First-principles data

Compound	Symmetry	Case	Theory	Remark	Result	experiment
CuAl2SiN4	P-6m2	(11-20) surface, 4.7 Å film	DFT-PBE	doubtful: it includes the strain energy of another functional's geometry	surface energy 1.79 J/m2	-
CoNiGeSi	P21	(100) facet, 13.7 Å film	r2SCAN+rVV10	-	work function 4.74 eV	-
AgCuIn4	I422	(100) surface, 10.2 Å film	DFT-PBEsol	-	surface energy 0.71 J/m2	-
AlGa2PAs2	Imm2	(100) facet, 4.0 Å film	HSE06@PBE	-	electron affinity 3.34 eV	-
gold(I) bromide	P42/ncm	2D slab, 3 layers	r2SCAN+D3(BJ)	-	electron affinity 3.53 eV	-
ZrSn3Se8	P-3m1	sheet, 2 layers	PBE+D3(BJ)	-	ionization energy 5.97 eV	-
WMo3C4	Imm2	(100) facet, 7.2 Å film	DFT-PBEsol	-	work function 4.43 eV	-
Sn2Si4C5Ge	Cm	-	SevenNet-l3i5 (machine-learned potential)	-	energy of formation 0.33 eV/atom	-
PbGeBr2I2	P2/m	-	rVV10	-	mean spacing of the layers 6.619 Å	-
tin carbide	P63mc	-	HSE06+D3(BJ)	-	calculated widest gap near the Fermi level 1.692 eV; calculated gap between filled and empty levels 1.692 eV	-
B2Te5	I4/m	Zn substituting for B, 12.5% Zn	DFT-PBE	doubtful: the k-points may have missed a band edge, or a crossing of bands	calculated widest gap near the Fermi level 0.862 eV	-
gold	Fm-3m	-	RPBE	-	density of states within about 0.4 eV of the Fermi level 0.318 states/eV per atom; shear modulus (Hill average) 16.16 GPa; Young's modulus (Hill average) 46.43 GPa; elastic constant C11 135.5 GPa; elastic constant C12 115.9 GPa; elastic constant C44 22.62 GPa	shear modulus = 27 GPa, Young's modulus = 79 GPa (annealed), C11 = 192.9 GPa (fcc, single crystal, 298 K), C12 = 157 GPa (single crystal, 298 K, adiabatic), C44 = 42.6 GPa (single crystal, 300 K)
A-type gadolinium oxide	-	(0001) facet, 6.0 Å film	WC	-	net moment 2.80 μB/atom	-
Na3CuO2	R-3c	-	mBJ	-	calculated band gap 3.12 eV	-
α-zirconium nitride bromide	-	2D slab, 2 layers	GLLB-SC	-	mean electron mass 0.40 m_e	-
Al2PAs	R3m	Va(As)^{0} center, under +4.5% of biaxial strain in the (0001) plane ({111} on the underlying cubic axes), 28-atom cell, from the pure elements	DFT-PBEsol	-	defect formation energy 4.27 eV	-